| crystal | symmetry | case | method | V/N [Å^3/atom] | lab value |
|---|---|---|---|---|---|
| beryllium tin antimonide (BeSnSb2) | I-42d | - | DFT (r2SCAN) | 28.3 | - |
| MoPd4 | I4/m | +3% biaxial strain in the (001) plane | hybrid DFT (HSE06) | 15.0 | - |
| Ta2MoIr | Fm-3m | - | hybrid DFT (HSE06) | 16.1 | - |
| Nb-Pt compound NbPt | Amm2 | - | MACE-MPA-0 (machine-learned potential) | 16.9 | - |
| L21 YAg2In | - | - | AM05 | 20.4 | volume = 20.66 Å³/atom (diffraction) |
| Ag2B2S3Se | C2 | - | TPSS | 16.7 | - |
| CsCl-type iron monosilicide | - | - | DFT (LDA) | 10.0 | - |
| Co-Ta-Al compound Co2TaAl3 | Cmmm | - | PET-OMat-S (machine-learned potential) | 13.7 | - |